Task: estimate the PBE result for cubic strontium titanate (Pm-3m) (+3% [001] uniaxial strain).
Answer: ρ 4.893 g cm⁻³, mean nearest-neighbour distance 2.135 Å, minimum first-shell coordination distance d_min of Ti 1.958 Å, maximum distance from Ti to its first-shell neighbors 2.030 Å and average strain perpendicular to the loading direction -0.675 %
When unstrained SrTiO3 (Pm-3m) is measured, the density is 5.13 g/cm³ (specific gravity).

Task: estimate the MACE-MPA-0 (machine-learned potential) result for NbO₆Pb₂Sn (P4mm) (remark: doubtful: it relaxed to a cell whose proportions differ from the given one's by over 8%).
Answer: formation energy per atom -1.8 eV atom⁻¹

Q: What does PBE give for perovskite potassium nickel trifluoride?
A: The calculated bandgap energy is 1.5 eV.
Experiment gives it a band gap of 6.2 eV (cubic perovskite, approximate value).

Q: What does rev-vdW-DF2 give for AsBGaN (P3m1) (using the AlBNAs cell parameters)?
A: The mean nearest-neighbour distance is 2.086 Å and the average distance from the Ga site to its 9 nearest neighbors is 2.732 Å.

Q: What does r²SCAN+rVV10 give for MgO₂Sn (P4mm) (remark: doubtful: it includes the strain energy of another functional's geometry)?
A: The formation energy per atom is -2.0 eV atom⁻¹.

Q: What does PBE give for GeCo (Pm-3m) (spins alternating (111) planes)?
A: The mean atomic volume is 12 A^3/atom.

Task: estimate the HSE06 result for AlB₃N₄ (P-6m2).
Answer: calculated minimum direct energy gap 4.339 eV

Q: What does PBEsol give for AsRu₂Se (Pmm2) (using the Ru₂AsS cell parameters)?
A: The calculated bandgap energy is 0.0 eV.

Q: What does PET-OMat-S (machine-learned potential) give for TiWRu2 (P4/mmm)?
A: The formation energy per atom is -0.3 eV atom⁻¹.

Task: estimate the GW (G₀W₀@PBE) result for MgTiO₃ (magnesium titanate) (R3m).
Answer: calculated minimum direct energy gap 4.325 eV
Experiment gives MgTiO3 (R-3) a band gap of 3.7 eV (298 K).

Task: estimate the r²SCAN result for AlTaO₄ (aluminum tantalate) (C2/m) (under uniaxial strain of -2.25% in the [010] direction, other dimensions fixed) (remark: doubtful).
Answer: electron band mass 1.27 m_0

Task: estimate the PBE result for B2 iron monoaluminide.
Answer: mean atomic volume 12 A^3/atom
Experiment gives it a volume of 12.32 Å³/atom (diffraction).